Q: What does r2SCAN give for MgAl2GeO6 [R3]?
A: The bulk modulus is 227 GPa.

Q: What does r2SCAN give for CrB3C [Pmn21, #31]?
A: The bulk modulus is 286 GPa.

Q: What does r2SCAN give for Fe2TiO5 [C2/c]?
A: The bulk modulus is 203 GPa.

Task: estimate the r2SCAN result for Nb2MnB6 [P6/mmm].
Answer: bulk modulus 232 GPa

Q: What does r²SCAN+rVV10 give for Na2NiO2 [I4/mmm, #139]?
A: The bulk modulus is 53 GPa.

Q: What does r²SCAN+rVV10 give for Mg3MnTe4 [P-4m2, #115]?
A: The bulk modulus is 39 GPa.

Task: estimate the r2SCAN result for NbMoN2 [P63/mmc, #194].
Answer: bulk modulus 349 GPa

Q: What does r2SCAN give for Ru3Ir [P63/mmc]?
A: The bulk modulus is 353 GPa.

Q: What does r2SCAN give for Cu2CdHfSe4 [I-42m, #121]?
A: The bulk modulus is 63 GPa.

In the lab, YB4 (P4/mbm) shows a bulk modulus of 185 GPa (powder, high-pressure X-ray diffraction).
Q: What does r2SCAN give for YB4 [P4/mbm, #127] (no spin)?
A: The bulk modulus is 183 GPa.

Q: What does r2SCAN give for alpha-Eu2GeS4?
A: The bulk modulus is 21 GPa.

Task: estimate the r2SCAN result for beta-NiZn [Pm-3m, #221].
Answer: bulk modulus 171 GPa